formula & space group & system & observed & functional & remark & result \\
\hline
4H-SiC, doped with 10^18.4 cm⁻³ Al, grown at 2050 °C with anion share 1 and 10^−1 bar of hydrogen, annealed at 2050 °C & - & - & - & HSE06 defect energies in mass action & hydrogen from H2 or its compound with the anion, whichever gives it the lower chemical potential & log10 of the holes per cm³ 17.34; supersaturation -1.41 eV \\
Tl$_{2}$O & R$\bar{3}$m & - & volume 22.51 Å³/atom (diffraction) & HSE06+D3 & - & volume 21.6 Å³/atom \\
BaSr$_{2}$Pd$_{3}$ & Cmcm & - & - & r²SCAN+rVV10 & - & magnetic moment 0.00 μB/atom \\
MgFe2Ge2 & I4/mmm & (001) surface & - & learned potential, on a structure that it relaxed and DFT didn't & - & adsorption energy of O by a learned potential, which relaxed the structure -0.05 eV \\
Na$_{3}$Li(CO$_{3}$)$_{2}$ & C2/m & - & - & r²SCAN, of the electrons alone, at long wavelengths & - & refractive index 1.533; birefringence 0.150 \\
BaGePoO$_{6}$ & P312 & - & - & r²SCAN+rVV10 & - & density 6.19 g/cm³; energy above competing phases 38 meV/atom; cohesive energy 4.64 eV/atom \\
KCuZrTe$_{3}$ & Cmcm & - & - & HSE06 & - & calculated least direct gap 0.17 eV \\
BaErCuS$_{3}$ & Cmcm & - & - & r2SCAN & 4f moments left out & magnetic moment 0.00 μB/atom \\